Computed values

compound  space group  case  experiment  theory  remark  result
SrAgSH  #129  -  -  SevenNet-0 (machine-learned potential)  doubtful: it relaxed to a cell whose proportions differ from the given one's by over 8%  elastic constant C44 22.91 GPa; Poisson's ratio (Hill average) 0.328; longitudinal speed of sound in a polycrystal 3.888 km/s; transverse speed of sound in a polycrystal 1.967 km/s; elastic Debye temperature 248.5 K
InGaSb2  P3m1  +1% uniaxial strain along [11-20]  -  DFT-PBEsol  -  energy relative to the unstrained cell 0.596 meV/atom; uniaxial stress, positive in tension 0.650 GPa
In3AlB2N6  #38  -  -  rev-vdW-DF2  -  energy of formation -0.02 eV per atom
Co2PdPtCu4  #99  pressure: 10 GPa  -  CHGNet 0.3.0 (machine-learned potential)  -  volume 12.0 Å³ per atom
GeSi2O6  #5  under biaxial strain of +1% in the (001) plane  -  SevenNet-l3i5 (machine-learned potential)  -  volume 13.9 Å³ per atom
Pb2AsNbO6  Pmm2  -  -  DFT-PBEsol  -  volume 14.4 Å³ per atom
ordered Hf1.5Zr0.5N  #71  -  -  DFT-PBEsol  -  calculated band gap 0.00 eV
DyFeNi4  #187  -  -  DFT-PBEsol  -  lattice constant a 4.827 Å; lattice constant c 3.908 Å; density 9.541 g/cm³; mean distance to the nearest neighbour 2.463 Å
In3AsSb2  #119  -  -  r²SCAN+D3(BJ)  -  calculated band gap 0.00 eV
Ba2SrPb3O9  Pm  -  -  DFT (r2SCAN)  doubtful  volume 15.6 Å³ per atom
NaMnF4  #14  -  volume = 12.78 Å³/atom (diffraction)  PBE+U  -  volume 13.6 Å³ per atom
Bi2MnFeO6  #146  -  -  DFT-PBEsol  -  lattice constant a 5.492 Å; lattice constant c 13.42 Å; density 8.881 g/cm³; mean distance to the nearest neighbour 2.022 Å; shortest distance from O to its first shell of neighbours 1.923 Å; longest distance from O to its first shell of neighbours 2.071 Å
Nb3V3Sn2  #155  under biaxial strain of +0.8% in the (0001) plane  -  WC  -  volume 16.9 Å³ per atom
rock salt hafnium carbide  #225  +1% axial strain in the [001] direction  -  TPSS  -  volume 12.6 Å³ per atom
ZrNbC2  #123  -  -  DFT-PBEsol  -  energy of formation -0.82 eV per atom
ThAu2  #191  pressure: 1.5 GPa  ThAu2 (P6/mmm) at ambient pressure: volume = 22.25 Å³/atom (diffraction)  DFT-PBEsol  -  volume 21.6 Å³ per atom
Ta4Ni4Si7  #139  -  -  DFT-PBE  -  energy of formation -0.56 eV per atom
KAgV2O6  #15  -  -  PBE+U  -  energy of formation -2.10 eV per atom
ordered In0.75Al0.25P  #6  keeping the In3AlAs4 lattice  -  DFT (r2SCAN)  -  hole mass (harmonic mean over directions) 0.202 m_e
BaSrZr2S6  #187  -  -  DFT-PBE  -  lowest optical phonon at the zone centre (negative if imaginary) -104.7 cm⁻¹
Ti3Nb3Al2C4  #164  -  -  DFT-PBE  -  energy of formation -0.73 eV per atom
ZrGe2SiSe8  C2/m  -  -  DFT (LDA)  -  mean distance from the Se site to its 3 nearest neighbours 2.562 Å
Li4V3Co3O12  #22  -  -  DFT (r2SCAN)  -  net moment 0.46 μB per atom
BeTeO4  I-4  -  -  GW (G₀W₀@PBE)  -  calculated smallest direct gap 5.880 eV